Calculations on SiOS (space group I41/a) with r2SCAN, Reuss's bound at 300 K yield a BR (300 K, r2SCAN) of 15.7 GPa.
Calculations on cubic CaPd3Se4 (space group Pm-3n) with r2SCAN, Reuss's bound at 300 K yield a BR (300 K, r2SCAN) of 84.8 GPa.
With r2SCAN, Reuss's bound at 300 K, we obtain for cubic Cs2HgCdF6 (space group Fm-3m) a BR (300 K, r2SCAN) of 58.7 GPa.
Calculations on rhombohedral V4Mn3Al (space group R3m) with r2SCAN, Reuss's bound at 300 K yield a BR (300 K, r2SCAN) of 92.5 GPa.
Calculations on YNbN2 (space group P63/mmc) with r2SCAN, Reuss's bound at 300 K yield a BR (300 K, r2SCAN) of 238.1 GPa.
With r2SCAN, Reuss's bound at 300 K, we obtain for Li3Pd2Be13 (space group P-6m2) a BR (300 K, r2SCAN) of 98.4 GPa.
With r2SCAN+rVV10, Reuss's bound at 300 K, we obtain for cubic LiBiSe2 (space group Fd-3m) a BR (300 K, r2SCAN) of 38.1 GPa.
Calculations on LuCuO2 (space group R-3m) with r2SCAN, Reuss's bound at 300 K yield a BR (300 K, r2SCAN) of 128.9 GPa.
With r2SCAN, Reuss's bound at 300 K, we obtain for alpha-domeykite (Cu3As) a BR (300 K, r2SCAN) of 105.5 GPa.
Calculations on monoclinic Sc3Ni2Os4 (space group C2/m) with r2SCAN, Reuss's bound at 300 K yield a BR (300 K, r2SCAN) of 205.9 GPa.
With r2SCAN, Reuss's bound at 300 K, we obtain for trigonal YGeAsO6 (space group P312) a BR (300 K, r2SCAN) of 172.0 GPa.
Calculations on hexagonal Cu3Sn (space group P63/mmc) with r2SCAN, Reuss's bound at 300 K yield a BR (300 K, r2SCAN) of 111.5 GPa. As measured, Cu3Sn (Pmmn) has a bulk modulus of 113.8 GPa (ultrasonic pulse-echo).
With r2SCAN+rVV10, Reuss's bound at 300 K, we obtain for Cu4Mn13Al11Te32 (space group P-4) a BR (300 K, r2SCAN) of 38.6 GPa.
Calculations on orthorhombic Ca5Ga6O14 (space group Cmc21) with r2SCAN, Reuss's bound at 300 K yield a BR (300 K, r2SCAN) of 102.5 GPa.
Calculations on rhombohedral CaNiO2 (space group R-3m) with r2SCAN, Reuss's bound at 300 K yield a BR (300 K, r2SCAN) of 147.9 GPa.
With r2SCAN, Reuss's bound at 300 K, we obtain for CrZrV2O6 (space group R3) a BR (300 K, r2SCAN) of 196.1 GPa.
With r2SCAN, Reuss's bound at 300 K, we obtain for trigonal CaRu2O6 (space group P-31m) a BR (300 K, r2SCAN) of 93.8 GPa.
With r2SCAN, Reuss's bound at 300 K, we obtain for monoclinic Ca3V2O8 (space group C2/c) a BR (300 K, r2SCAN) of 91.7 GPa. Measurements on Ca3V2O8 (trigonal whitlockite-related, R3c) find a bulk modulus of 69 GPa (296 K, high-pressure synchrotron powder XRD).
Calculations on RhB (space group P63/mmc) with r2SCAN, Reuss's bound at 300 K yield a BR (300 K, r2SCAN) of 278.7 GPa.
Calculations on hexagonal LaSbSiO6 (space group P6322) with r2SCAN, Reuss's bound at 300 K yield a BR (300 K, r2SCAN) of 156.1 GPa.
Calculations on monoclinic ZnCo2O4 (space group P2/m) with r2SCAN, Reuss's bound at 300 K yield a BR (300 K, r2SCAN) of 156.3 GPa.
Calculations on rhombohedral LaOF (space group R-3m) with r2SCAN, Reuss's bound at 300 K yield a BR (300 K, r2SCAN) of 111.8 GPa.
Calculations on ZnSe with r2SCAN, Reuss's bound at 300 K yield a BR (300 K, r2SCAN) of 63.3 GPa. Experimentally, it has a bulk modulus of 64 GPa.
With r2SCAN, Reuss's bound at 300 K, we obtain for rhombohedral Li4NiGa2 (space group R-3m) a BR (300 K, r2SCAN) of 34.2 GPa.
Calculations on cubic Mn4Co4SbAs3 (space group P-43m) with r2SCAN, Reuss's bound at 300 K yield a BR (300 K, r2SCAN) of 107.2 GPa.
Calculations on tetragonal HfSiO4 (space group I41/amd) with r2SCAN, Reuss's bound at 300 K yield a BR (300 K, r2SCAN) of 228.3 GPa.
Calculations on C40 NbSi2 (space group P6222) with r2SCAN, Reuss's bound at 300 K yield a BR (300 K, r2SCAN) of 176.4 GPa. In experiments on NbSi2 (P6222), the bulk modulus is 191.5 GPa (single crystal, resonant ultrasound spectroscopy).
Calculations on hexagonal LaNiAsO6 (space group P6322) with r2SCAN, Reuss's bound at 300 K yield a BR (300 K, r2SCAN) of 160.1 GPa.
Calculations on orthorhombic BeSiO3 (space group Ibam) with r2SCAN, Reuss's bound at 300 K yield a BR (300 K, r2SCAN) of 87.8 GPa.
With r2SCAN, Reuss's bound at 300 K, we obtain for cubic YPd3Se4 (space group Pm-3n) a BR (300 K, r2SCAN) of 93.7 GPa.
Calculations on rhombohedral Mg2SiO4 (space group R-3) with r2SCAN, Reuss's bound at 300 K yield a BR (300 K, r2SCAN) of 113.3 GPa. In the lab, Mg2SiO4 (orthorhombic) shows a bulk modulus of 128 GPa (single crystal, adiabatic, ultrasonic).
With r2SCAN, Reuss's bound at 300 K, we obtain for rhombohedral BeB2O4 (space group R-3) a BR (300 K, r2SCAN) of 256.5 GPa.